Compound	Symmetry	System	Theory	Remark	Result	experimental value
monoclinic Ba3SrHf2S8	C2	-	hybrid DFT (HSE06)	-	cell volume per atom 31 A^3/atom	-
tetragonal TaRhPt2	P4/mmm	-	WC	-	density of states within about 0.2 eV of the Fermi energy 0.275 states/eV per atom; mean magnitude of the group velocity on the Fermi surface 3.493 10⁵ m/s	-
rhombohedral Pb4SSe2Te	R3m	ε_biax = -1.5% in the (11-20) plane	hybrid DFT (HSE06)	without LO-TO splitting	maximum zone-center phonon frequency (no LO-TO splitting) 205 1/cm	-
FeCo2Ga	Fm-3m	-1.5% uniaxial strain along [111]	CHGNet 0.3.0 (machine-learned potential)	-	cell volume per atom 12 A^3/atom	unstrained FeCo2Ga (Fm-3m): volume = 11.80 Å³/atom (diffraction)
Lu2ZrO5	C2/c	-	DD-RSH-CAM	-	calculated smallest valence-to-conduction band gap at the same k-point 7.581 eV	-
tetragonal Li2CdSiSe4	I-4	-	DFT (r2SCAN)	-	ρ_calc 4.015 g/cc; average nearest-neighbor distance 2.400 Å; lattice parameter a 5.926 Å; c-axis length 11.08 Å; average nearest-neighbor distance at the 4-coordinate Li site 2.574 Å	-
YScN2	P3m1	-	DFT (r2SCAN)	-	lattice parameter a 3.326 Å; c-axis length 16.29 Å; ρ_calc 5.168 g/cc; average nearest-neighbor distance 2.337 Å	-
orthorhombic Sc3Se2S	Immm	-1% uniaxial strain parallel to [001]	MS0	-	density of states within about 0.2 eV of the Fermi energy 0.498 states/eV per atom; E_strain 0.767 meV atom⁻¹; uniaxial stress (tension positive) -0.896 GPa	-
rhombohedral Mg2Zn3S3Te2	R3m	+1% uniaxial strain parallel to [1-100]	hybrid DFT (HSE06)	-	lattice parameter a 4.154 Å; c-axis length 50.03 Å; ρ_calc 4.001 g/cc; average nearest-neighbor distance 2.447 Å; shortest Mg–X distance (X in the first shell) 2.470 Å; longest Mg–neighbour distance in the first coordination sphere 2.486 Å	-
V3GaO6	R3	-	DFT (r2SCAN)	-	enthalpy of formation -2.5 eV/atom	-
Zn3AlO4	I-42m	-	DFT-LDA	-	enthalpy of formation -1.9 eV/atom	-
tetragonal Ba3PtO4	I4/mmm	-	DFT (r2SCAN)	-	enthalpy of formation -2.3 eV/atom	-